Computed values

Crystal  Space group  Case  Theory  Volume [Å^3/atom]  experiment
MgCdSTe  R3m  -1% biaxial strain in the (11-20) plane  PBE  29.1  -
Li$_2$N$_2$Zr  P$\bar{3}$m1  -  PBEsol  10.0  -
CNRuTi  P6$_3$mc  at 4 GPa  PBEsol  9.9  -
Cd$_2$S$_3$Se$_2$Zn$_3$  R3m  -1.5% uniaxial strain along [0001]  PBEsol  22.5  -
NiAs-type NiTe  P6$_3$/mmc  +1% biaxial strain in the (0001) plane  MACE-MPA-0 (machine-learned potential)  19.0  unstrained NiTe (P63/mmc): volume = 18.15 Å³/atom (diffraction)
PbSeSnTe  R3m  -3.6% biaxial strain in the (0001) plane  PBEsol  28.7  -
Al$_3$GaS$_4$  I$\bar{4}$2m  at 7.5 GPa  PBEsol  16.7  -
AlBSb$_2$  P3m1  -  r2SCAN  23.7  -